Calculated properties

ZrGeO4 in I41/a, (001) surface, 10.7 Å film
functional: PBE0@PBE
theoretical smallest direct gap: 6.387 eV

HgMg3S3Se in P3m1, (11-20) surface, 6.2 Å film
functional: WC
theoretical smallest direct gap: 2.309 eV

tetragonal Cl₅Li₂Lu(1 0 0) surface in I4/m, film thickness 12.1 Å
functional: HSE06@PBE
theoretical smallest direct gap: 5.056 eV

cotunnite-type barium dihydride
functional: DFT (r2SCAN)
theoretical smallest direct gap: 3.842 eV

LN (LiNbO₃), slab model of the (101̄1) surface, thickness ≈ 9 Å
functional: HSE06@PBE
theoretical smallest direct gap: 5.601 eV

CaMgH4 in P21/m, (100) surface, 5.8 Å film
functional: HSE06+D3(BJ)
theoretical smallest direct gap: 4.410 eV

vacancy-ordered double perovskite cesium hexaiodostannate(IV)
functional: DFT (PBEsol)
theoretical smallest direct gap: 0.201 eV

cubic cesium hexaiodozirconate (Cs₂ZrI₆) in Fm3̄m, (1 1 1)-oriented surface, film thickness 6.7 Å
functional: HSE06@PBE
theoretical smallest direct gap: 3.266 eV

rhombohedral indium sulphide (In₂S₃) in R3̄m, free-standing 2D crystal, 3-layer stack
functional: hybrid DFT (HSE06)
theoretical smallest direct gap: 1.950 eV
lab value: bulk In2S3 (β, I41/amd): smallest direct gap 2.03 eV (300 K, optical)

trigonal C₄Si₃Ti in P3m1
functional: GLLB-SC
theoretical smallest direct gap: 2.053 eV

GeSb2Te4 in R3m
functional: HSE03
theoretical smallest direct gap: 0.358 eV

WMoS2Se2 in Pm, sheet, 2 layers
functional: PBE0@PBE
theoretical smallest direct gap: 2.422 eV
lab value: WMoS2Se2 (alloy, P63/mmc): optical gap 1.74 eV (nanostructure, UV-Vis absorbance)